Simulation summary

orthorhombic VW2MoSi8 (Cmmm, orthorhombic) was studied in GGA-PBEsol, where its average volume per atom equals 13.2 Å3/atom.
Within PET-MAD-S 1.6 (machine-learned potential), trigonal Ag2InScO4 (P-3m1, trigonal) ((0001) biaxial strain, ε = +2%) is found to have an average volume per atom of 14.7 Å3/atom.
Within PET-OMAD-S+D3(BJ) (machine-learned potential), Cs2PbSnI6 (Pmc21) (-0.75% biaxial strain in the (001) plane) is found to have an average volume per atom of 39.5 Å3/atom.
Na3LiI4 (P-43m) was studied in vdW-DF, where its average volume per atom equals 43.5 Å3/atom.
As measured, unstrained SrTiO3 (Pm-3m) has a volume of 11.91 Å³/atom (diffraction). Within rigid-ion Morse (force field), cubic SrTiO3 (Pm-3m, cubic) ((111) biaxial strain, ε = +1%) is found to have an average volume per atom of 12.3 Å3/atom.
Within MACE-MPA-0 (machine-learned potential), triclinic TaSbO5 (P1, triclinic) (P1-ordered, unlike-pair fraction 67%) is found to have an average volume per atom of 14.2 Å3/atom.
InSe (R3m) was studied in PBE+D3, where its average volume per atom equals 30.7 Å3/atom.
Measurements on CsCl (Fm-3m) at ambient pressure find a volume of 43.24 Å³/atom (diffraction). rock-salt CsCl (Fm-3m) (at 1 GPa) was studied in r²SCAN, where its average volume per atom equals 40.5 Å3/atom.
Within GGA-PBEsol, Co3Al4 (Cm) is found to have an average volume per atom of 12.7 Å3/atom.
rhombohedral CdZnSn2O6 (R3, rhombohedral) ((10-10) biaxial strain, ε = +1.5%) was studied in SevenNet-l3i5 (machine-learned potential), where its average volume per atom equals 12.9 Å3/atom.
Within PBE+U, BaVFeO4 (Cm) is found to have an average volume per atom of 16.4 Å3/atom.
monoclinic Ag2CoSn (Pm, monoclinic) was studied in MACE-MPA-0 (machine-learned potential), where its average volume per atom equals 17.4 Å3/atom.
Within PET-OMat-S (machine-learned potential), tetragonal PbGeTi2O6 (I4mm, tetragonal) ((001) biaxial strain, ε = -3%) is found to have an average volume per atom of 13.8 Å3/atom.
orthorhombic SrPdGa3 (Cmcm, orthorhombic) (+2% strain applied along the [100] axis) was studied in r²SCAN, where its average volume per atom equals 20.3 Å3/atom.
orthorhombic Hg2MgSTe2 (Imm2, orthorhombic) (-1% strain applied along the [100] axis) was studied in LDA, where its average volume per atom equals 29.3 Å3/atom.
Within PET-OMat-S+D3(BJ) (machine-learned potential), triclinic In2GaAlN4 (P1, triclinic) (P1-ordered, unlike-pair fraction 56%) is found to have an average volume per atom of 13.3 Å3/atom.